r2SCAN+rVV10 predicts that 2H-S2V in #194 has an atomic volume of 17.7 Å3/atom. PBE0 gives AlBaNO4Y2 in #140 a computed direct band gap of 3.60 eV, a computed band gap including spin-orbit coupling of 3.25 eV, a mass per unit volume of 5.70 g/cm3 and a signed distance to the hull of all other phases (positive above) of 216 meV atom⁻¹. r²SCAN predicts that Bi2O3 in #146 has an atomic volume of 18.0 Å3/atom. Measurements on Bi2O3 (P-421c) find a volume of 16.91 Å³/atom (diffraction). r²SCAN gives the (111) surface of CoGeMo in #216 a surface energy of 1.78 J/m². r²SCAN gives the (211) surface of Os3Si4P3 in Im-3m a surface energy of 1.50 J/m². r2SCAN+rVV10 gives the (100) surface of RhTe in #14 a WF of 4.54 eV. r²SCAN predicts that FeGe2Sr in #11 has a mass per unit volume of 5.73 g/cm3, a signed distance to the hull of all other phases (positive above) of 116 meV atom⁻¹, a cohesive energy per atom of 3.87 eV per atom and a Fermi-level density of states of 0.38 per eV per atom. r²SCAN predicts that Al2CoGa in #63 has a largest atom-resolved magnetic moment of 0.59 μB, a μ_0M_s of 0.00 T, a modulus of the electron spin polarization P(EF) of 0.00 % and an E(lowest non-FM order) − E(FM) of -11 meV per magnetic atom. RPA, on RPBE's structures predicts that the (0001) surface of InNi3PbS2 in #166 (sites: 2) has an E_ads^RPA(CO) of -0.35 eV. r²SCAN gives In3Ni2 in #164 a mass per unit volume of 8.72 g/cm3, a signed distance to the hull of all other phases (positive above) of -20 meV atom⁻¹, a cohesive energy per atom of 3.52 eV per atom and a Fermi-level density of states of 0.31 per eV per atom. HSE06 gives BeHO5PSr in #14 a computed bandgap energy of 7.45 eV. r²SCAN gives interstitial H in Yb4ZrN4 in C2/m a binding energy of a single interstitial H atom of 1.36 eV, a change in cell volume induced by one extra hydrogen atom of -1.6 Å^3 and a difference in total cell magnetic moment (with minus without one interstitial H atom) of -0.89 μB. r²SCAN predicts that Co7Si18 in #166 has a bulk modulus of 164 GPa. r2SCAN+rVV10 gives Ag7Cd4EuInS4Sn3Te12 in #1 (remark: the magnetic order is undecided) a net spin moment of 0.22 μ_B/atom. HSE06 predicts that CLaNaO4 in #62 has a computed direct band gap of 6.16 eV. r²SCAN predicts that a neutral vacancy on the barium sublattice in AuBaSi in #198 has a M_tot(with vacancy) − M_tot(pristine) of 0.00 μB. HSE06 gives BrCd2PSSeZn2 in #4 a computed bandgap energy of 2.24 eV. r²SCAN gives a dilute O impurity in GaN3Sc4 in #194 a solution energy of O on the N site of -6.19 eV, an E_sol(O_N) at the solubility limit of 0.33 eV and an O_N defect relaxation volume ΔV_rel of -1.7 Å^3. r²SCAN predicts that CoGaNb4 in #65 has an atomic volume of 16.1 Å3/atom. r2SCAN+rVV10 gives Mg2NNaP2Th in #129 a G of 36 GPa and an elastic modulus of 90 GPa. the study of adsorption in HSE06 (starting from r2SCAN's structures) gives the (110) surface of CSi in #108 (slab: large) an adsorption energy E_ads of H at the HSE06 level of -1.90 eV. r2SCAN+U+rVV10 gives As2Mo2Ni6O17 in #155 a heat of formation of -1.48 eV per atom. r2SCAN+rVV10 predicts that Tl3Si26 in P-3m1 has a mass per unit volume of 3.62 g/cm3, a signed distance to the hull of all other phases (positive above) of 39 meV atom⁻¹, a cohesive energy per atom of 4.52 eV per atom and a Fermi-level density of states of 0.05 per eV per atom. the study of doping limits (r2SCAN+rVV10, against HSE06's band edges) predicts that GaMg2NaTe4 in #7 has a p-type doping limit above the VBM of 0.97 eV, an EC − EF at the n-type doping limit of 0.84 eV and a min(n-type doping limit below CBM, p-type doping limit above VBM) of 0.84 eV.